Simulation summary

When orthorhombic In2AlNP2 (#44) (on the lattice of Ga2AlNP2) is calculated with revPBE+D3(BJ), the calculated smallest direct gap is 0.732 eV.
When griceite (LiF) (+3% uniaxial strain along [001], other dimensions held) is calculated with GW (G₀W₀@PBEsol), the calculated smallest direct gap is 13.20 eV. Experiment gives unstrained LiF (Fm-3m) a band gap of 13.6 eV (direct, at zone centre).
When trigonal InGaP2 (#156) (+1.2% uniaxial strain along [0001]) is calculated with WC, the calculated smallest direct gap is 0.543 eV. Experiment gives unstrained InGaP2 (alloy, F-43m) a band gap of 1.9 eV (295 K).
When rutile SnO2 (#136) (+1.5% biaxial strain in the (001) plane) is calculated with GGA-PBEsol, the calculated smallest direct gap is 0.793 eV. Experimentally, unstrained SnO2 (rutile, P42/mnm) has a band gap of 3.8 eV (powder, UV-vis-NIR diffuse reflectance).
When diamond (C) (at 6 GPa) is calculated with GW (G₀W₀@PBE), the calculated smallest direct gap is 7.481 eV. Experimentally, C (diamond, Fd-3m) at ambient pressure has a smallest direct gap of 7.4 eV (300 K).
We ran HSE on rock-salt LiCl (Fm-3m) (at 2.5 GPa) and found that its calculated smallest direct gap is 8.380 eV. In experiments on LiCl (NaCl structure, Fm-3m) at ambient pressure, the band gap is 9.4 eV.
When rock-salt CsF (Fm-3m) is calculated with HSE06@PBE, the calculated smallest direct gap is 7.727 eV.
We ran HSE on tetragonal InAl2As2Sb (#119) and found that its calculated smallest direct gap is 1.336 eV.
When TiSiC2 (P-4m2) is calculated with r²SCAN, the calculated smallest direct gap is 0.818 eV.
When rhombohedral KNbO3 (-1.5% biaxial strain in the (0001) plane) is calculated with HSE06@PBE, the calculated smallest direct gap is 4.665 eV.
We ran rSCAN on α-GeTe (R3m) (-0.75% biaxial strain in the (0001) plane) and found that its calculated smallest direct gap is 0.868 eV.
When alpha-LiFeO2-type LiInO2 is calculated with GGA-PBEsol, the calculated smallest direct gap is 2.538 eV.
When trigonal ZnHgSe2 (#156) (on the lattice of CdHgSe2) is calculated with HSE06+D3(BJ), the calculated smallest direct gap is 0.518 eV.
We ran GGA-PBEsol on wurtzite BP (P63mc) (at 8 GPa) and found that its calculated smallest direct gap is 2.703 eV. When BP (F-43m) is measured, the smallest direct gap is 4.25 eV (film, photo- and electroreflectance).
We ran HSE06@PBE on lithium niobite (LiNbO2) (+1.5% biaxial strain in the (0001) plane, other dimensions held) and found that its calculated smallest direct gap is 2.331 eV.
We ran GGA-PBEsol on ringwoodite (Mg2SiO4) (at 7.5 GPa) and found that its calculated smallest direct gap is 5.330 eV. When Mg2SiO4 (forsterite, Pnma) at ambient pressure is measured, the band gap is 8.7 eV (300 K, normal-incidence specular reflectance).
We ran HSE06@PBE on B1 CaSe and found that its calculated smallest direct gap is 4.119 eV. In experiments on it, the smallest direct gap is 4.9 eV (NaCl structure, 2 K, at X).
We ran HSE06@PBE on hexagonal LiBaAs (#187) (at 0.5 GPa) and found that its calculated smallest direct gap is 1.231 eV.
When c-BAs (+0.8% biaxial strain in the (111) plane) is calculated with GW (G₀W₀@PBE), the calculated smallest direct gap is 3.990 eV. Measurements on unstrained BAs (F-43m) find a smallest direct gap of 4.12 eV (298 K, ellipsometry).
We ran GGA-PBEsol on tetragonal B2AlAs3 (#119) and found that its calculated smallest direct gap is 0.552 eV.
We ran r²SCAN on layered α-LiAlO2 (+3.38% shear strain between [0001] and [1-100]) and found that its calculated smallest direct gap is 7.500 eV.
We ran GGA-PBEsol on rock-salt SrTe (Fm-3m) and found that its calculated smallest direct gap is 2.317 eV. As measured, it has a smallest direct gap of 3.6 eV (optical spectroscopy).
We ran DFT-LDA on tetragonal Sc2InN3 (#139) (+1.5% biaxial strain in the (001) plane, other dimensions held) and found that its calculated smallest direct gap is 0.486 eV.
When cubic Na3Sb is calculated with DFT-LDA, the calculated smallest direct gap is 0.594 eV. When Na3Sb (hexagonal, Na3As type, P63/mmc) is measured, the band gap is 1.1 eV (n-type).
When B1 BaTe (+0.75% uniaxial strain along [110]) is calculated with rSCAN, the calculated smallest direct gap is 2.283 eV.
When tetragonal MgF2 (-1% uniaxial strain along [001]) is calculated with LAK, the calculated smallest direct gap is 8.047 eV. In experiments on unstrained MgF2 (P42/mnm), the band gap is 12.2 eV.
When GaSb-I (+2.25% uniaxial strain along [111]) is calculated with PBE0, the calculated smallest direct gap is 1.338 eV. When unstrained GaSb (F-43m) is measured, the band gap is 0.8 eV (80 K, optical absorption edge).
When rock-salt CaS (Fm-3m) (+2% uniaxial strain along [001]) is calculated with PBE+D4, the calculated smallest direct gap is 3.116 eV. Experiment gives unstrained CaS (Fm-3m) a smallest direct gap of 5.3 eV.
We ran GGA-PBE on trigonal Rb2PtC2 (#164) and found that its calculated smallest direct gap is 1.122 eV.
We ran HSE06@PBE on orthorhombic InGaAlSb3 (#44) and found that its calculated smallest direct gap is 0.876 eV.
We ran r²SCAN on orthorhombic Sc2InGaN4 (#65) and found that its calculated smallest direct gap is 1.033 eV.
We ran HSE06@PBE on rhombohedral LaGaO3 (R-3c) and found that its calculated smallest direct gap is 5.362 eV. Experiment gives LaGaO3 (orthorhombic perovskite, Pnma) a band gap of 4.4 eV.